* antifluorite dirubidium telluride: rSCAN (remark: doubtful) reciprocal of the direction-averaged inverse hole effective mass 2.458 mₑ
* trigonal VTaN (P3m1): DFT (r2SCAN) intrinsic resistivity at 300 K 18.2 μΩ cm
* tetragonal ruthenium(IV) sulfide (P4$_{2}$/mnm): DFT (r2SCAN) ΔH$_{f}$ -0.40 eV/atom [measured: RuS2 (Pa-3): formation enthalpy -206 kJ/mol]
* rhombohedral ZrHfC (R3m): PET-OMAD-S (machine-learned potential) (remark: without LO-TO splitting) highest phonon wavenumber at q = 0 (without LO–TO splitting) 601 cm⁻¹
* orthorhombic PtIrMoW (Pmm2), on the lattice of WMoIrCu: DFT (PBE) theoretical E$_{gap}$ 0.00 eV
* tetragonal rubidium azide (P4/mmm), at 4 GPa: PBE0 theoretical direct gap E$_{g}$,dir 5.801 eV
* face-centered cubic elemental lithium: DFT (r2SCAN) electron-phonon mass enhancement parameter λ 0.371, electron mean free path at room temperature 11.91 nm [measured: Li (phase not stated): electron–phonon coupling constant 0.41 (empirical, from tunnelling, Tc and specific heat)]
* hexagonal NbNaSe$_{2}$ (P6$_{3}$/mmc): GW (G₀W₀@PBE) theoretical E$_{gap}$ 0.82 eV